half-Heusler NiSbSc, at 2.5 GPa
functional: HSE06
calculated lowest direct band-gap energy E_dir: 1.663 eV

CsF6Nb (R-3, #148)
functional: PBE0@PBE
calculated lowest direct band-gap energy E_dir: 9.094 eV

GaN3Sc2 (P-3m1, #164)
functional: revTPSS
calculated lowest direct band-gap energy E_dir: 2.001 eV

layered LiCoO2 (R-3m)
functional: HSE06
calculated lowest direct band-gap energy E_dir: 4.168 eV

SeZn, at 1 GPa
functional: GW (G₀W₀@PBE)
calculated lowest direct band-gap energy E_dir: 2.463 eV
experiment: SeZn (F-43m) at ambient pressure: band gap = 2.8 eV (0 K)

wolframite-type O4ScTa (P2/c, #13)
functional: LDA
calculated lowest direct band-gap energy E_dir: 4.123 eV

antifluorite Li2Se (Fm-3m), +1% biaxial strain in the (001) plane
functional: PBEsol
calculated lowest direct band-gap energy E_dir: 3.260 eV

Ge3Si (P-4m2, #115), +1.5% uniaxial strain along [001]
functional: PBEsol
remark: doubtful: the gap is so narrow that the bands may be crossed or inverted
calculated lowest direct band-gap energy E_dir: 0.554 eV

InGaN2 (P-4m2), -2% biaxial strain in the (110) plane
functional: HSE06@PBE
calculated lowest direct band-gap energy E_dir: 1.350 eV
experiment: In0.5Ga0.5N (alloy, wurtzite, P63mc): band gap = 1.75 eV (film, 295 K, optical absorption)

Cd2Te3Zn (I-4m2, #119)
functional: PBE0@PBE
calculated lowest direct band-gap energy E_dir: 2.316 eV

GaAlSb2 (P-4m2), +0.75% biaxial strain in the (001) plane
functional: PBE0
calculated lowest direct band-gap energy E_dir: 1.690 eV

GeSi2 (I-4m2, #119)
functional: AM05
calculated lowest direct band-gap energy E_dir: 0.543 eV